Simulation summary

1. L12 PtCu₃, -1.5% uniaxial deformation along [110]: LDA (VWN) (remark: doubtful) mean carrier speed at the Fermi energy 5.079 10⁵ m/s
2. La1 O2 Sc1 Se1 in Cmcm, +2.4% uniaxial deformation along [100]: hybrid DFT (HSE06) lattice parameter a 5.595 Å, b lattice parameter 12.19 Å, unit-cell parameter c 5.351 Å, crystallographic density D_x 5.364 g/cc, mean nearest-neighbour distance 2.350 Å, shortest La–X distance (X in the first shell) 2.411 Å
3. lead iron tantalate in P4/mmm: hybrid DFT (HSE06) (remark: not the ground state; doubtful: it includes the strain energy of another functional's geometry) heat of formation -1.91 eV per atom
4. Hf3 O8 Zr1 in I4̄2m, biaxial ε_∥ = -1%, (001) plane: LAK (remark: doubtful) harmonic average of the effective mass of holes over crystal directions 1.279 m_e
5. Tl2PdF3Br in Amm2: DFT-PBEsol S-wave velocity of the polycrystalline material 1.077 km s⁻¹, Θ_D (elastic) 129.2 K
6. strontium disulfide in Pnma: DFT (r2SCAN) V/N 28.1 Å³/atom
7. Te4 Ti2 Zn1 in C2/m: vdW-DF-C09 electronic density of states near the Fermi level (within about 0.2 eV) 0.796 states/eV per atom
8. tetramanganese nitride in Pm3̄m, biaxial ε_∥ = +1.5%, (110) plane: DFT-PBEsol (remark: doubtful) V/N 10.3 Å³/atom; vs measured: unstrained Mn4N (Pm-3m): volume 11.57 Å³/atom (diffraction)